Computed values

tetragonal ZrO$_2$:Al,Ta (P42/nmc, 3.12% Al and 3.12% Ta relative to all cations), relaxed lattice parameters and positions (zero stress), one Zr$_{30}$AlTaO$_{64}$ SQS, no configurational averaging | HSE06 on r2SCAN+rVV10 geometries (remark: not checked against measurements) | calculated E$_{gap}$ (counting any defect levels) 5.5 eV
polar orthorhombic HfO$_2$ (space group 29) with a cation-site Sn fraction of 3.12%, relaxed lattice parameters and positions (zero stress), one Hf$_{31}$SnO$_{64}$ SQS, no configurational averaging | HSE06 on r2SCAN+rVV10 geometries (remark: not checked against measurements) | calculated E$_{gap}$ (counting any defect levels) 5.6 eV
polar orthorhombic (Pca21) HfO2 with Y on 6.25% of the cation sites and compensating vacancies on 1.56% of the O sites, (001) film at +3% biaxial strain, one quasi-random Hf30Y2O63 cell | PBEsol (remark: not checked against measurements) | calculated E$_{gap}$ (counting any defect levels) 3.5 eV
cobalt diphosphide (P2$_1$/c, No. 14) | rev-vdW-DF2 (remark: on a k-mesh that can miss the band edges) | calculated E$_{gap}$ 0.5 eV; vs measured: band gap 0.34 eV (powder, temperature dependence of resistivity)
B-doped zinc-blende Al$_{0.67}$Sc$_{0.33}$N (12.5% of cations replaced), relaxed lattice parameters and positions (zero stress), one Al$_{26}$Sc$_{16}$B$_6$N$_{48}$ SQS, no configurational averaging | HSE06 on r2SCAN+rVV10 geometries (remark: this method missed its lab check) | calculated E$_{gap}$ (counting any defect levels) 2.9 eV
stack of MoSe2, WSe2 and WSe2 (bottom to top) in AbA BcB CbC stacking, atomic planes listed from the bottom, A/B/C for anions, layers strained to share one in-plane unit cell | LDA (remark: not checked against measurements) | calculated E$_{gap}$ 1.0 eV
layered hexagonal (held flat) AlN with Y on 25% of the cation sites, with the dopants filling whole columns along c, stress-free, Al36Y12N48 cell | r2SCAN+rVV10 (remark: the same calculation in HSE06 missed its lab check) | calculated E$_{gap}$ (counting any defect levels) 1.8 eV
antipolar orthorhombic (Pbca) ZrO2 with Ge on 6.25% of the cation sites, with the dopants filling adjacent cation planes in turn, normal to the polar phase's b axis, stress-free, Zr30Ge2O64 cell | HSE06 on r2SCAN+rVV10 geometries (remark: not checked against measurements) | calculated E$_{gap}$ (counting any defect levels) 5.2 eV
TiO$_2$:Zr (rutile, 1 Zr_Ti in 8 f.u.), Cm-symmetry film with +2% equibiaxial strain in the (110) plane | DD-PBE0 on r2SCAN+rVV10 geometries (remark: not checked against measurements; for one orientation of the dopants; its symmetry isn't settled) | calculated E$_{gap}$ 3.3 eV
yttrium-doped Al$_{0.83}$Sc$_{0.17}$N, hexagonal BN-like polymorph with planarity enforced, 8.33% cation-site doping, relaxed lattice parameters and positions (zero stress), one Al$_{36}$Sc$_8$Y$_4$N$_{48}$ SQS, no configurational averaging | HSE06 on r2SCAN+rVV10 geometries (remark: this method missed its lab check) | calculated E$_{gap}$ (counting any defect levels) 3.0 eV
Sc- and Ta-codoped o-HfO$_2$ (Pca2₁), Sc at 12.5% and Ta at 12.5% of the cation sublattice, relaxed lattice parameters and positions (zero stress), one Hf$_{24}$Sc$_4$Ta$_4$O$_{64}$ SQS, no configurational averaging | HSE06 on r2SCAN+rVV10 geometries (remark: not checked against measurements) | calculated E$_{gap}$ (counting any defect levels) 5.2 eV
wz-AlN with a cation-site Sb concentration of 16.7%, unstressed, one Al$_{40}$Sb$_8$N$_{48}$ SQS, +P to −P along the lowest unconstrained path located, 48 f.u. switched | HSE06 on r2SCAN+rVV10 geometries (remark: the saddle is unconfirmed) | calculated E$_{gap}$ (at the transition state) 1.2 eV
bilayer 3R-WS$_2$ with stacking sequence AbA-BcB from bottom to top, biaxial strain ε = -1%, site order: bottom to top, uppercase = anion | rev-vdW-DF2 with spin-orbit coupling (remark: not checked against measurements) | calculated E$_{gap}$ 1.3 eV
calcium-doped Hf$_{0.5}$Zr$_{0.5}$O$_2$ in the polar Pca2_1 phase, Ca on 3.12% of cation sites with compensating V_O on 1.56% of O sites, (001) film, +3% biaxial strain, Zr$_{16}$Hf$_{15}$CaO$_{63}$ SQS cell, homogeneous polarization switching via Pbcm with O crossing the cation planes | HSE06 on r2SCAN+rVV10 geometries | calculated E$_{gap}$ (at the transition state) 4.4 eV
Sc/Ta co-doped orthorhombic Pbcn HfO$_2$ with 3.12% Sc and 3.12% Ta on the cation sites, relaxed lattice parameters and positions (zero stress), one Hf$_{30}$ScTaO$_{64}$ SQS, no configurational averaging | r2SCAN+rVV10 (remark: not checked against measurements) | calculated E$_{gap}$ (counting any defect levels) 4.8 eV
monoclinic Hf$_{0.5}$Zr$_{0.5}$O$_2$, space group P21/c, doped with gallium (6.25% of cation sites) and containing 1.56% compensating oxygen vacancies, epitaxially strained to the (001) plane of the polar phase at -3% biaxial strain, in its own lowest-energy orientation, single Hf$_{15}$Zr$_{15}$Ga$_2$O$_{63}$ SQS | r²SCAN (remark: not checked against measurements) | calculated E$_{gap}$ (counting any defect levels) 4.2 eV
the 180° domain wall on (21-30) in wurtzite GaN, an IDB* with a kink every 2½ cells, whose step moves those kinks, at -1% biaxial strain across the polar axis | r2SCAN+rVV10 (remark: not checked against measurements; small changes of the gap are unreliable) | calculated E$_{gap}$ (of a single domain, on the supercell's k-mesh) 2.4 eV | calculated E$_{gap}$ (with the walls, on the supercell's k-mesh) 2.5 eV | ΔE$_{VBM}$ relative to a single domain -0.02 eV | ΔE$_{CBM}$ (vs. single domain) 0.04 eV
WSe$_2$ (bottom)/H-MoSTe (top) bilayer with AbA BaB stacking and S-Mo-Te planes in ascending order, atomic planes listed from the bottom, A/B/C for anions, layers strained to share one in-plane unit cell | optB86b-vdW (remark: not checked against measurements) | calculated E$_{gap}$ 0.4 eV
(Ca, Hf) co-doped layered hexagonal GaN with 16.7% Ca and 16.7% Hf on the cation sites, layers held flat, relaxed lattice parameters and positions (zero stress), one Ga$_{32}$Ca$_8$Hf$_8$N$_{48}$ SQS, no configurational averaging | HSE06 on r2SCAN+rVV10 geometries (remark: this method missed its lab check) | calculated E$_{gap}$ (counting any defect levels) 2.3 eV
AbBcA BaCcB structure of bilayer α-In$_2$Se$_3$ with octahedral sides in and tetrahedral sides out, biaxial strain ε = +2%, site order: bottom to top, uppercase = anion | optB86b-vdW (remark: not checked against measurements) | calculated E$_{gap}$ 0.3 eV
non-polar orthorhombic (Pbcn) HfO2 with Al on 6.25% of the cation sites and F on 3.12% of the anion sites, stress-free, one quasi-random Hf30Al2O62F2 cell | PBEsol (remark: not checked against measurements) | calculated E$_{gap}$ (counting any defect levels) 4.7 eV
layered hexagonal (held flat) ZnO with Na on 16.7% of the cation sites and Al on 16.7% of the cation sites, stress-free, one quasi-random Zn32Na8Al8O48 cell | HSE06 on r2SCAN+rVV10 geometries (remark: this method missed its lab check) | calculated E$_{gap}$ (counting any defect levels) 2.6 eV
gallium-doped Al$_{0.67}$Sc$_{0.33}$N, hexagonal BN-like polymorph with planarity enforced, 8.33% cation-site doping, relaxed lattice parameters and positions (zero stress), one Al$_{28}$Sc$_{16}$Ga$_4$N$_{48}$ SQS, no configurational averaging | HSE06 on r2SCAN+rVV10 geometries (remark: this method missed its lab check) | calculated E$_{gap}$ (counting any defect levels) 2.8 eV
tetragonal ZrO$_2$:La,Nb (P42/nmc, 6.25% La and 6.25% Nb relative to all cations), relaxed lattice parameters and positions (zero stress), one Zr$_{28}$La$_2$Nb$_2$O$_{64}$ SQS, no configurational averaging | HSE06 (remark: not checked against measurements) | calculated E$_{gap}$ (counting any defect levels) 5.0 eV
Ca and Ta co-doped wurtzite GaN (33.3% and 16.7% of cation sites, respectively), zero stress, one Ga$_{24}$Ca$_{16}$Ta$_8$N$_{48}$ SQS supercell, coherent switching path through the planar layered-hexagonal structure | HSE06 on r2SCAN+rVV10 geometries | calculated E$_{gap}$ (at the transition state) 2.4 eV
wurtzite Ga$_{0.75}$Sc$_{0.25}$N with charge-compensating vacancies on 2.08% of cation sites and 2.08% of N sites, relaxed lattice parameters and positions (zero stress), one Ga$_{35}$Sc$_{12}$N$_{47}$ SQS, no configurational averaging | r²SCAN (remark: the same calculation in HSE06 missed its lab check) | calculated E$_{gap}$ (counting any defect levels) 1.4 eV
rutile-type TiO$_2$ with 1 Ca and 2 Ta substituted on the Ti sublattice per 8-formula-unit cell, most stable configuration found, cell and ions fully relaxed, Cm symmetry | LDA (remark: not checked against measurements) | calculated E$_{gap}$ 2.1 eV
wurtzite ZnO, (0001) film at +1% biaxial strain, lowest unconstrained path found for polarization reversal in 48 formula units | HSE06 on r2SCAN+rVV10 geometries | calculated E$_{gap}$ (at the transition state) 2.6 eV
4-layer stack of InSe in AbbA CaaC AccA CbbC stacking, stacking listed bottom to top, anions in uppercase | r2SCAN+rVV10 (remark: not checked against measurements) | calculated E$_{gap}$ 1.2 eV
TiO$_2$ (anatase) with mixed substitutional and interstitial Be doping (1 in place of Ti and 1 interstitial per 8 f.u.), most stable arrangement identified, P1 cell fully relaxed at 0 GPa | HSE06 on r2SCAN+rVV10 geometries (remark: not checked against measurements) | calculated E$_{gap}$ 3.5 eV
Sr and Hf co-doped wurtzite GaN (25% and 25% of cation sites, respectively), relaxed lattice parameters and positions (zero stress), one Ga$_{24}$Sr$_{12}$Hf$_{12}$N$_{48}$ SQS, no configurational averaging | HSE06 (remark: this method missed its lab check) | calculated E$_{gap}$ (counting any defect levels) 2.0 eV
wz-AlN with a cation-site Dy concentration of 16.7%, zero stress, one Al$_{40}$Dy$_8$N$_{48}$ SQS supercell, coherent switching path through the planar layered-hexagonal structure | HSE06 on r2SCAN+rVV10 geometries (remark: 4f levels left out) | calculated E$_{gap}$ (at the transition state) 3.1 eV